Calculated properties

CrPt2Al in P4/mmm was studied in hybrid DFT (HSE06), where its calculated E_g equals 0.0 eV.
ZrCu2Pb in P63/mmc (on the lattice of ZrCu2Sn) was studied in hybrid DFT (HSE06), where its calculated E_g equals 0.0 eV.
TaSn in I4/mmm was studied in DFT (LDA), where its calculated E_g equals 0.0 eV.
Within hybrid DFT (HSE06), RbGdSeS in P2/m is found to have a calculated E_g of 2.6 eV.
WPt3 in R-3m was studied in DFT (r2SCAN), where its calculated E_g equals 0.0 eV.
WZrS4 in Cmm2 was studied in DFT (LDA), where its calculated E_g equals 0.0 eV.
Within DFT (r2SCAN), Cd5ZnS3Se3 in P3m1 is found to have a calculated E_g of 1.2 eV.
Within hybrid DFT (HSE06), K2CdSnI6 in R3 (+1% biaxial strain in the (0001) plane) is found to have a calculated E_g of 1.9 eV.
Within DFT (LDA), Cs3AuGe4 in Pmmn (-1% uniaxial strain along [010]) is found to have a calculated E_g of 0.9 eV.
BaF2 in P4/nmm (-1.5% uniaxial strain along [110], other dimensions held) was studied in hybrid DFT (HSE06), where its calculated E_g equals 8.5 eV. When unstrained BaF2 (cubic fluorite, Fm-3m) is measured, the band gap is 11.0 eV.
SrMg2Te3 in P-3m1 was studied in optB88-vdW, where its calculated E_g equals 1.1 eV.
Pt2Al in Pmma was studied in hybrid DFT (HSE06), where its calculated E_g equals 0.0 eV.
TiRhCoCd in I-4m2 (on the lattice of TiRhCoIn) was studied in hybrid DFT (HSE06), where its calculated E_g equals 0.0 eV.
Within DFT-PBEsol, Co2AuSn in P4/mmm (-2% biaxial strain in the (100) plane) is found to have a calculated E_g of 0.0 eV.
Within HSE06+D3, Al2TeSe4 in C2/m is found to have a calculated E_g of 2.1 eV.
Within hybrid DFT (HSE06), BaCaAl4Se4Te4 in C222 (+1.5% uniaxial strain along [010]) is found to have a calculated E_g of 2.9 eV.
C7H9NO2S in P1 (at 1 GPa) was studied in r²SCAN+rVV10, where its calculated E_g equals 4.3 eV.
Within hybrid DFT (HSE06), SrTaNO2 in Ima2 (-4.5% biaxial strain in the (001) plane, other dimensions held) is found to have a calculated E_g of 1.9 eV. As measured, unstrained SrTaNO2 (alloy, I4/mcm) has a band gap of 2.11 eV.
MgAg2GeTe4 in P1 was studied in hybrid DFT (HSE06), where its calculated E_g equals 0.8 eV.
BaMgSeSO8 in R3 (at 5 GPa) was studied in mBJ, where its calculated E_g equals 7.0 eV.
NaNCO in Cmcm was studied in hybrid DFT (HSE06), where its calculated E_g equals 6.2 eV.
Within WC, In3Sb2As in I-4m2 is found to have a calculated E_g of 0.0 eV.
C14Cl8S2 in P2_1/c was studied in LMBJ, where its calculated E_g equals 2.7 eV.
HgMg2S2Te in P3m1 was studied in hybrid DFT (HSE06), where its calculated E_g equals 0.3 eV.
Within DFT (LDA), PdPtSe2O6 in P-1 (-1% uniaxial strain along [001]) is found to have a calculated E_g of 0.8 eV.
Within DFT-PBEsol, NaAlTe2 in I-42d is found to have a calculated E_g of 2.1 eV.
Mg2Hg6S5Se3 in P3m1 (+2.4% biaxial strain in the (11-20) plane) was studied in hybrid DFT (HSE06), where its calculated E_g equals 0.2 eV.
Hf6NiGa2 in P-62m (-1.5% uniaxial strain along [0001], other dimensions held) was studied in DFT-PBEsol, where its calculated E_g equals 0.0 eV.
Within DFT-PBEsol, Zr12AlSi5C6 in P-62m is found to have a calculated E_g of 0.0 eV.
Al7Sb5As2 in R3m (at 3 GPa) was studied in DFT (r2SCAN), where its calculated E_g equals 0.9 eV.
Within HSE06+D3, monochlorogermane (GeH3Cl) in Cmc2_1 (at 2 GPa) is found to have a calculated E_g of 6.0 eV.
HfTiTe4 in P2/m was studied in PBEsol+DMFT, where its calculated E_g equals 0.0 eV.